Highest zone-center phonon (calculated without LO-TO splitting), by material and method

elpasolite Cs2AgBiBr6: calculated: PBE0 173 cm⁻¹; LDA 188 cm⁻¹; PBE+D3 173 cm⁻¹; r²SCAN 174.4 cm⁻¹; PBE 160 cm⁻¹; rVV10 175 cm⁻¹; B3LYP 162 cm⁻¹; HSE06 171 cm⁻¹ | measured: 175 cm⁻¹ (single crystal, Raman spectroscopy at 532 nm); 177 cm⁻¹ (by Raman spectroscopy, on a single crystal); 177.3 cm⁻¹ (single crystal, multi-wavelength Raman spectroscopy)
delafossite LaCuO2 (R-3m): calculated: r²SCAN 651 cm⁻¹; LDA 674 cm⁻¹; revPBE 605 cm⁻¹; r2SCAN+rVV10 658 cm⁻¹; PBEsol 648.4 cm⁻¹; HSE06 642 cm⁻¹; WC 642.6 cm⁻¹; PBE0 644 cm⁻¹ | measured: 652 cm⁻¹ (3-layer polytype, powder, Raman)
ilmenite MgTiO3: calculated: HSE06 727 cm⁻¹; r²SCAN 717 cm⁻¹; LDA 718 cm⁻¹; PBE0 728 cm⁻¹; PBE 689.1 cm⁻¹; PBEsol 702.1 cm⁻¹; AM05 701 cm⁻¹; optB88-vdW 697 cm⁻¹ | measured: 714 cm⁻¹ (powder, 293 K, Raman spectroscopy)
IrO2 (P42/mnm): calculated: LDA 794 cm⁻¹; r²SCAN 754.7 cm⁻¹; PBEsol 750.4 cm⁻¹; optB88-vdW 737.1 cm⁻¹; PBE 711.3 cm⁻¹; HSE06 770.4 cm⁻¹; vdW-DF-cx 763.4 cm⁻¹; PET-OMAD-S (machine-learned potential) 773.8 cm⁻¹ | measured: 752 cm⁻¹ (rutile, Raman scattering)
Sb2O3 (Pccn): calculated: r2SCANh 740 cm⁻¹; HSE06 745 cm⁻¹; r2SCAN+rVV10 705 cm⁻¹; r²SCAN 715 cm⁻¹; PBEsol 660 cm⁻¹ | measured: 683 cm⁻¹ (by Raman scattering); 683.3 cm⁻¹ (powder, Raman)
tetragonal SrC2 (I4/mmm): calculated: CHGNet 0.3.0 (machine-learned potential) 1773 cm⁻¹; MACE-MPA-0 (machine-learned potential) 1876 cm⁻¹; PBEsol 1861 cm⁻¹; PBE 1857 cm⁻¹; PET-OMAD-S (machine-learned potential) 1856 cm⁻¹; PET-OMat-S (machine-learned potential) 1851 cm⁻¹; rSCAN 1916 cm⁻¹; r²SCAN 1904 cm⁻¹ | measured: 1850 cm⁻¹ (powder); 1847 cm⁻¹ (powder, Raman); 1852 cm⁻¹ (Raman)
rock-salt MnO: calculated: PBE0 247 cm⁻¹; PBE 257 cm⁻¹; PBEsol 281 cm⁻¹; LDA 300 cm⁻¹; LAK 232 cm⁻¹; HSE06 247 cm⁻¹; vdW-DF-cx 282 cm⁻¹; r²SCAN 236 cm⁻¹ | measured: 293.6 cm⁻¹ (rhombohedrally distorted rock salt, type-II antiferromagnetic, single crystal, 4.3 K, inelastic neutron scattering); 267.8 cm⁻¹ (rock salt, paramagnetic, single crystal, 300 K, inelastic neutron scattering)
GdInO3 (P63cm): calculated: PBEsol 615 cm⁻¹; r²SCAN 634 cm⁻¹ | measured: 607 cm⁻¹ (powder, Raman scattering)
Ba2NiWO6 (Fm-3m): calculated: r2SCAN+U 814 cm⁻¹; HSE06 833 cm⁻¹; PBEsol+U 816 cm⁻¹ | measured: 816 cm⁻¹ (powder, Raman)
CaZnGe2O6 (C2/c): calculated: r²SCAN 875 cm⁻¹ | measured: 850.6 cm⁻¹ (polycrystal, 298 K, Raman spectroscopy)
Li2CN2 (I4/mmm): calculated: r²SCAN 2058 cm⁻¹; r2SCAN+D4 2063 cm⁻¹; WC 2040 cm⁻¹; PBEsol 2062 cm⁻¹; r2SCAN+rVV10 2060 cm⁻¹; PET-OMat-S (machine-learned potential) 2042 cm⁻¹; LDA 2096 cm⁻¹ | measured: 2035 cm⁻¹ (powder, diffuse-reflectance FTIR)
vacancy-ordered double perovskite Rb2SnCl6 (Fm-3m): calculated: PBE 285.6 cm⁻¹; r²SCAN 308.2 cm⁻¹; PBEsol 299.2 cm⁻¹; PET-OMAD-S (machine-learned potential) 299.9 cm⁻¹; r2SCAN+D3(BJ) 313.6 cm⁻¹; LDA 316 cm⁻¹ | measured: 318 cm⁻¹ (at room temperature, by Raman spectroscopy, on small crystals); 318.2 cm⁻¹ (single crystal, 295 K, Raman)
antifluorite K2IrBr6: calculated: PET-OMat-S (machine-learned potential) 217.3 cm⁻¹; MACE-MPA-0 (machine-learned potential) 194.8 cm⁻¹; PBEsol 233.8 cm⁻¹ | measured: 233 cm⁻¹ (295 K, infrared spectroscopy)
NdVO4 (I41/amd): calculated: optB88-vdW 872 cm⁻¹; HSE06 922 cm⁻¹; PBE0 924 cm⁻¹; PET-OMat, harmonic, on a structure that the potential relaxed and DFT didn't 852 cm⁻¹; r2SCANh 918 cm⁻¹; AM05 879 cm⁻¹; r2SCAN+D3 905 cm⁻¹; PBEsol 884 cm⁻¹ | measured: 871.1 cm⁻¹ (Raman); 871 cm⁻¹ (Raman)
α-cristobalite SiO2: calculated: LDA 1147 cm⁻¹; PBE 1173 cm⁻¹; PBE+D3(BJ)-ATM 1146 cm⁻¹; r2SCAN+rVV10 1181 cm⁻¹; rev-vdW-DF2 1125 cm⁻¹; PBEsol 1184 cm⁻¹; HSE06 1224 cm⁻¹; r²SCAN 1199 cm⁻¹ | measured: 1196 cm⁻¹ (powder, infrared spectroscopy)
cubic Na2WO4: calculated: r²SCAN 942 cm⁻¹; r2SCANh 959 cm⁻¹; PBEsol 923.6 cm⁻¹; SevenNet-l3i5 (machine-learned potential) 873.6 cm⁻¹ | measured: 925 cm⁻¹ (cubic spinel, powder, 300 K, Raman spectroscopy); 930 cm⁻¹ (cubic spinel, ceramic, Raman spectroscopy)